DFT results

Ni₃PdSi₄ (space group P2₁/m) by DFT-r2SCAN => bulk modulus B0 176 GPa
La₄Mg₃Sn (space group R3̄m) by DFT-r2SCAN => ΔHf -0.33 eV/atom
ordered Sn₀.₂₅Ge₀.₅Si₀.₂₅ (space group P4̄m2) by DFT-r2SCAN => modulus of elasticity in shear 47 GPa, elastic modulus (E) 114 GPa
HfTaC₂ (space group R3̄m) by DFT-r2SCAN => net transport spin polarization along the majority-spin direction 0.00 %, min. plasma freq. over all directions 6.31 eV, ħω_p (largest principal component) 6.66 eV, bulk resistivity times mean free path, ρ0λ 10.2 10⁻¹⁶ Ω m², minimum ρλ over the transport axes 9.5 10⁻¹⁶ Ω m², ρλ along the worst axis 10.6 10⁻¹⁶ Ω m²
NiPdTe(100) slab (space group P4/nmm), non-spin-polarized by DFT-r2SCAN => work function 4.69 eV
La₂Mn₂Si₂N (space group C2/m) by DFT-r2SCAN => magnetic moment per atom 0.00 μ_B/atom
La₄Sb₂Te (space group I4̄2d) by revTPSS => ΔHf -1.25 eV/atom
Heusler Co2FeSn (space group Fm-3m), (110) surface by DFT-r2SCAN => surface energy σ 1.72 J m⁻²
LaYO₂(O₂) (space group P2₁/m), temperature: 300 by Boltzmann equation in r2SCAN => Tr(κL)/3 at 300 K from DFT (r2SCAN) and the Boltzmann transport equation 6.72 W/m·K, smallest eigenvalue of the κL tensor at 300 K (r2SCAN-BTE) 5.02 W/m·K, lattice thermal conductivity anisotropy ratio κ_max/κ_min at 300 K (BTE, r2SCAN) 1.59, average frequency-normalised phonon broadening at 300 K at the r2SCAN level 2.0 %, relative coherence contribution to the lattice thermal conductivity at 300 K (r2SCAN) 4.49 %
ordered Ga₀.₂₅Al₀.₇₅P (space group P4̄3m), start: r²SCAN, carriers: electrons by G₀W₀@r2SCAN, with spin-orbit coupling where it matters, at 300 K => n-type DOS effective mass md* at the G₀W₀ level 1.05 m₀
Hf₃GaN (space group Cmcm) by DFT-r2SCAN => volume 16.3 Å³ per atom
ZnBe3Te4 (space group P-43m) by a fit to the RPA's screening (on r2SCAN's bands) => inverse screening length 1.20 Å⁻¹
ZrNbRh₆(331) slab (space group Fm3̄m) by DFT-r2SCAN => surface energy σ 2.62 J m⁻²
SrZnGa (space group Imm2) by DFT-r2SCAN => density ρ 5.26 g/cm³, E_hull (compound itself excluded from the hull) -2 meV/atom, cohesive energy of the solid 2.46 eV/atom, electronic DOS g(EF) 0.40 per eV per atom
wurtzite zinc telluride(213̄0) slab by DFT-r2SCAN => surface energy σ 0.28 J m⁻² [experimental value: ZnTe (F-43m): surface energy 0.56 J/m² ((110) face, fracture energy, fracture experiments)]
Ca₅CdO₆ (space group C2/m), temperature: 300, grain: 20 by DFT-r2SCAN => lattice thermal conductivity κL in the c direction at 300 K from the phonon BTE with the r2SCAN functional 8.52 W/m·K
BaAu₅(213̄1) slab (space group P6/mmm) by r2SCAN+rVV10 => work function 3.93 eV
murdochite-type Ni₆MnO₈ by DFT-HSE06 (remark: without scattering by spins) => lattice contribution to the a-axis thermal conductivity at 300 K (HSE06 + BTE) 14.75 W/m·K, κL along b at 300 K (BTE, HSE06) 14.75 W/m·K, BTE-predicted c-direction phonon thermal conductivity κph at 300 K in HSE06 14.75 W/m·K, κL,avg (300 K, isotopically pure, BTE, HSE06) 15.00 W/m·K, largest principal value of the lattice thermal conductivity tensor at 300 K (HSE06) 14.75 W/m·K
B₂CS (space group I4̄2d) by r2SCAN+rVV10 => bulk modulus B0 222 GPa
Sr₃Sc₄O₉ (space group R3) by DFT-r2SCAN => volume 13.7 Å³ per atom
cadmium tetraphosphide (space group P2₁/c) by DFT-HSE06 => largest principal value of the lattice thermal conductivity tensor at 300 K (HSE06, phonon BTE) 1.31 W/m·K
wurtzite indium phosphide (space group P6₃mc) by strained cells' stresses (r2SCAN+rVV10) => AMSET input longitudinal modulus 115 GPa
LN-type zinc metastannate by r2SCANh => magnetic moment per atom 0.00 μ_B/atom
LiBeBO3 (space group P-1) by PBE0 => volume 8.5 Å³ per atom [experimental value: volume 8.54 Å³/atom (293 K, diffraction)]
nickel monophosphide (space group Pbca) by r2SCAN+rVV10, for the best-conducting or the mean polarisation (remark: above a zero of ε1 at 0.32 eV that is too damped to count) => lowest plasmon energy for the electric field along the most conductive direction or averaged over directions 21.32 eV
AgCuCdSiS₄(116) slab (space group I4̄) by DFT-r2SCAN => surface energy σ 0.52 J m⁻²
CaSn₂O₃ (space group Pnma) by DFT-r2SCAN => density ρ 5.12 g/cm³, E_hull (compound itself excluded from the hull) 133 meV/atom, cohesive energy of the solid 4.78 eV/atom
NbI3Cl (space group C2/m) by r2SCAN+rVV10 => density ρ 5.03 g/cm³, E_hull (compound itself excluded from the hull) 49 meV/atom, cohesive energy of the solid 3.26 eV/atom
Sr₄GaON₃ (space group Pbca) by DFT-HSE06 => computed energy band gap 2.29 eV
K₄ZnF₆ (space group R3̄c) by DFT-r2SCAN => bulk modulus B0 37 GPa
CuGa₂AsTe₂ (space group I4̄m2) by r2SCAN+rVV10 => r2SCAN Boltzmann-transport lattice thermal conductivity κl along the best-conducting direction at 300 K 16.02 W/m·K
Dy3Mg8 (space group R-3m) by r2SCAN+rVV10, with independent particles => film extinction coefficient at 365 nm 2.91, 365 nm refractive index (RI) of the film 1.60